Calculated properties

crystal  space group  case  functional  remark  result  measured
Pb4Fe3O8Cl  P4/mmm  -  MACE-MPA-0 (machine-learned potential)  -  cell volume per atom 15.7 Å^3/atom  Pb4Fe3O8Cl (P4mm): volume 14.70 Å³/atom (diffraction)
SnGePb4  Cm  -  DFT (PBEsol)  -  density of states within about 0.2 eV of the Fermi energy 0.226 states/eV per atom  -
Al₉Cu₂  P2₁/c, #14  strained +2.25% in shear between [010] and [100]  EAM (force field)  -  strain-induced change in total energy 0.484 meV per atom; τ_shear 0.467 GPa  -
AlGa₇S₈  P3m1, #156  -  r2SCAN+D3(BJ)  -  hole effective mass mh* harmonically averaged over directions 0.617 m0; isotropic shear modulus μ (Hill approximation) 22.63 GPa; E_Hill 56.08 GPa; c11 123.6 GPa; c12 32.60 GPa  -
AuK₅As₂  R3̄m, #166  -  r2SCAN meta-GGA  -  isotropic shear modulus μ (Hill approximation) 8.30 GPa; E_Hill 22.00 GPa; c11 37.59 GPa; c12 18.19 GPa; c13 6.13 GPa  -
D022 NbAl3  I4/mmm  +1% biaxial strain in the (110) plane  DFT-LDA  -  calculated VBM–CBM gap 0.00 eV  unstrained NbAl3 (phase not stated): band gap 0 eV (metallic, no gap)
C₁₀H₈I₂N₂Pt  C2/c, #15  -  rev-vdW-DF2  doubtful  effective mass of electrons 2.78 m0  -
GaLu₄Mg₃  P4/mmm, #123  -  PET-OMAD-S (machine-learned potential)  -  formation energy per atom -0.19 eV atom⁻¹  -